Computed values

Calculations on KNi<sub>2</sub>In<sub>9</sub> (space group P6/mmm) with GGA-PBEsol yield a lattice parameter a of 8.697 Å, a cell length c of 4.305 Å, a mass per unit volume of 7.005 g/cm³, a mean nearest-neighbour (NN) spacing of 2.791 Å, a minimum first-shell distance around K of 3.813 Å and a maximum first-shell bond length around potassium of 4.349 Å. In experiments on it, a = 8.791, c = 4.238 Å (293 K, diffraction). With r2SCAN meta-GGA, we obtain for Ba<sub>3</sub>Al<sub>2</sub>Sn<sub>2</sub> (space group Immm) a lattice parameter a of 4.612 Å, a b of 5.279 Å, a cell length c of 20.71 Å, a mass per unit volume of 4.634 g/cm³ and a mean nearest-neighbour (NN) spacing of 3.090 Å. Experiment gives it a = 4.594, b = 5.23, c = 20.634 Å (diffraction, on the paper's own axes). With r2SCAN meta-GGA, we obtain for RuPdNi<sub>2</sub>Ge<sub>4</sub> (space group Pm) (biaxially strained by +0.5% in the (001) plane) a lattice parameter a of 5.679 Å, a b of 3.279 Å, a cell length c of 6.226 Å, a mass per unit volume of 8.814 g/cm³, a mean nearest-neighbour (NN) spacing of 2.407 Å and a minimum first-shell distance around Ge of 2.369 Å. Calculations on In3P2As (space group P3m1) (P3m1 order with 33% unlike pairs) with DFT-LDA yield a lattice parameter a of 4.161 Å, a cell length c of 20.54 Å, a mass per unit volume of 5.192 g/cm³ and a mean nearest-neighbour (NN) spacing of 2.542 Å.